Calculated properties

Compound  Symmetry  Case  Functional  Remark  Result  experimental value
tetragonal Ti3NbMoGa3  P4mm  -  HSE06 hybrid DFT  -  calculated energy gap 0.00 eV  -
B2 PdAl  -  +3.38% shear strain between [110] and [001]  MACE-MPA-0 (machine-learned potential)  -  lowest q = 0 optical phonon frequency ν_opt (minus sign if imaginary) 189.1 cm⁻¹  -
monoclinic Sr2ZrTiO6  C2/m  -  HSE06 hybrid DFT  -  calculated energy gap 4.15 eV  -
orthorhombic Ti4Ru3Ag  Pmmm  -  PET-OMat-S (machine-learned potential)  -  lowest q = 0 optical phonon frequency ν_opt (minus sign if imaginary) 65.45 cm⁻¹  -
rhombohedral RhCo4  R-3m  -  DFT (PBEsol)  -  lowest q = 0 optical phonon frequency ν_opt (minus sign if imaginary) 87.60 cm⁻¹  -
rhombohedral MgPb2ZnTe4  R3m  -  DFT-LDA  -  effective mass of electrons 0.41 m0  -
monoclinic SrGe2P2  C2/m  -  r2SCAN+rVV10  -  D(E) averaged from about 0.4 eV below to about 0.4 eV above EF 0.077 states/eV per atom  -
rhombohedral CsNa2LaI6  R3  -  SevenNet-l3i5+D3(BJ) (machine-learned potential)  without LO-TO splitting  ω_max(Γ) 148 cm⁻¹  -
triclinic AuN2Te  P-1  -  rVV10  -  effective mass of electrons 0.79 m0  -
tetragonal BaScGeF  P4/nmm  -  r2SCAN meta-GGA  -  V/N 25.3 Å³ per atom  -
Ba2Mn2FeCoP4  C222  -  HSE06 hybrid DFT  doubtful: a missing or small moment may come from starting with too little spin, or none  E_form -0.29 eV/atom  -
trigonal Ge5SnS4Se2  P-3m1  -  r2SCAN meta-GGA  -  V/N 21.3 Å³ per atom  -
hexagonal MnAu5  P-62m  +2.25% shear strain between [0001] and [1-100]  PET-OMat-S (machine-learned potential)  -  lowest q = 0 optical phonon frequency ν_opt (minus sign if imaginary) 48.72 cm⁻¹  -
tetragonal DyCoSi3  I4mm  on the lattice of DyIrSi3  HSE12s  -  calculated energy gap 0.00 eV  -
monoclinic Zr2TiSe3H3I3  Cm  -  DFT-LDA  -  V/N 18.9 Å³ per atom  -
TiO  P-62m  +3% biaxial strain in the (0001) plane  WC  -  D(E) averaged from about 0.2 eV below to about 0.2 eV above EF 0.157 states/eV per atom  -
monoclinic KSbO2  C2/c  -  DSH  -  calculated energy gap 4.07 eV  -
W2NbSi6  Fmmm  -  PET-OMAD-S (machine-learned potential)  -  E_form -0.49 eV/atom  -
HfRh3  R-3m  -  DFT (PBEsol)  -  D(E) averaged from about 0.4 eV below to about 0.4 eV above EF 0.913 states/eV per atom; highest Gamma-point phonon wavenumber of the calculated cell 233.7 cm⁻¹  -
alpha-CdP2  -  -1.5% uniaxial strain along [010], other dimensions held  GW (G0W0@PBE)  -  calculated min. direct gap 2.397 eV  unstrained CdP2 (P43212): band gap 2.06 eV (single crystal, 300 K)
rhombohedral C5Ge3Si2  R3m  -  SevenNet-0 (machine-learned potential)  -  V/N 11.7 Å³ per atom  -
rhombohedral Ga5PAs3Sb  R3m  -  PET-OMat-S+D3(BJ) (machine-learned potential)  -  V/N 23.5 Å³ per atom  -
rhombohedral ScInAl2N4  R-3m  at 7.5 GPa  DD-RSH-CAM  -  calculated energy gap 3.09 eV  -
Zn5S3SeTe  Imm2  -  MS2  -  calculated min. direct gap 1.429 eV  -